Simulation summary

zircon-type HfSiO₄, (110) in-plane biaxial strain of +2% | vdW-DF-cx (remark: without LO-TO splitting) | highest optical phonon frequency at Γ 983 cm-1 [measured: unstrained HfSiO4 (I41/amd): highest zone-centre phonon = 1022 cm⁻¹ (powder, Raman spectroscopy)]
Ba₃Sc₂Cu₂O₅Te₂ [I4/mmm] | r2SCAN meta-GGA (remark: without LO-TO splitting) | highest optical phonon frequency at Γ 728 cm-1
NbPt [P4/mmm] | r2SCAN meta-GGA (remark: without LO-TO splitting) | highest optical phonon frequency at Γ 188 cm-1
ordered Ge₀.₂₅Sn₀.₆₂₅Si₀.₁₂₅ [Cmm2] | DFT-LDA (remark: without LO-TO splitting) | highest optical phonon frequency at Γ 348 cm-1